Computed values

intermetallic LaNi2Al3 in Cmcm, no. 63 by r2SCAN meta-GGA -> net magnetic moment μ 0.00 μB per atom
intermetallic LiRh2Al3 in P-3m1, no. 164 by r2SCAN meta-GGA -> net magnetic moment μ 0.00 μB per atom
MgNiRh2B (magnesium nickel rhodium boride) in P2/m, no. 10 by r2SCAN meta-GGA (remark: the magnetic order is undecided) -> net magnetic moment μ 0.00 μB per atom
CaPbCr2O6 in Imm2 by r2SCAN meta-GGA -> net magnetic moment μ 0.00 μB per atom
ZnAl3TiN5 (zinc aluminum titanium nitride) in P3m1, no. 156 by HSE06 hybrid DFT -> net magnetic moment μ 0.00 μB per atom
RbAgBr3 in I4/mmm by HSEsol -> net magnetic moment μ 0.00 μB per atom
Fe3BO6 in Pnma, no. 62 by HSE06 hybrid DFT -> net magnetic moment μ 0.00 μB per atom
Li2HfAs2 in P-3m1 by r2SCAN meta-GGA -> net magnetic moment μ 0.00 μB per atom
MgSO4·4H2O in P1 by r²SCAN+rVV10 -> net magnetic moment μ 0.00 μB per atom
intermetallic CsLi2Ga2Sn2 in R-3m, no. 166 by r2SCAN meta-GGA -> net magnetic moment μ 0.00 μB per atom
Ag2Cu7O8 in Cmm2 by r2SCAN meta-GGA (remark: the magnetic order is undecided) -> net magnetic moment μ 0.00 μB per atom
PdTa2S6 (palladium tantalum sulfide) in C2/m, no. 12 by r2SCAN meta-GGA -> net magnetic moment μ 0.00 μB per atom
intermetallic LaNi in Fm-3m, no. 225 by r2SCAN meta-GGA -> net magnetic moment μ 0.00 μB per atom
OsBi4I2 (osmium bismuth iodide) in I4/m, no. 87 by r²SCAN+rVV10 -> net magnetic moment μ 0.00 μB per atom
Rb2SeCl2F4 in I4/mmm by r2SCAN meta-GGA -> net magnetic moment μ 0.00 μB per atom
Cr3Sb2AsO12 in Cmmm by r²SCAN+U -> net magnetic moment μ 0.00 μB per atom
Y3Fe8Al in R3m by r2SCAN meta-GGA -> net magnetic moment μ 1.37 μB per atom
double perovskite Y2NiMnO6 by r²SCAN+U -> net magnetic moment μ 0.50 μB per atom [measured: saturation moment per atom = 0.485 μB (polycrystal, magnetisation at 5 K and 5 T)]
Hf2Ti3SiAs2 in Cmcm by r2SCAN meta-GGA (remark: the magnetic order is undecided) -> net magnetic moment μ 0.05 μB per atom
ZnS (zinc sulfide) in I-43d, no. 220 by r2SCAN meta-GGA -> net magnetic moment μ 0.00 μB per atom
Re11Pd2Al7 in P4/mmm by DFT (PBE) -> net magnetic moment μ 0.00 μB per atom
BaTiO2F in P4/mmm, no. 123 by DFT (PBE) -> net magnetic moment μ 0.00 μB per atom
CuFeSeS in Pna21 by r2SCAN meta-GGA -> net magnetic moment μ 0.00 μB per atom
W3Se4 (tungsten selenide) in R-3, no. 148 by r²SCAN+D4 -> net magnetic moment μ 0.00 μB per atom
TlCuMnO2 (thallium copper manganese oxide) in Ima2, no. 46 by r2SCAN meta-GGA -> net magnetic moment μ 0.00 μB per atom
Ba3GeO5 in I4/mcm by r2SCAN meta-GGA -> net magnetic moment μ 0.00 μB per atom
RbCuO2 (rubidium copper oxide) in Cmcm, no. 63 by DFT (PBE) -> net magnetic moment μ 0.00 μB per atom
intermetallic LiNi8 in I4/mmm, no. 139 by r2SCAN meta-GGA -> net magnetic moment μ 0.59 μB per atom
Ta4CN3 in Pm-3m, no. 221 by r2SCAN meta-GGA -> net magnetic moment μ 0.00 μB per atom
Cs2LiRuBr6 in P-3m1 by r²SCAN+rVV10 -> net magnetic moment μ 0.00 μB per atom
CsRhAuAs (cesium rhodium gold arsenide) in P4/nmm, no. 129 by DFT (PBE) -> net magnetic moment μ 0.00 μB per atom
BaLaTi2O6 in Fm-3m by DFT (PBE) -> net magnetic moment μ 0.00 μB per atom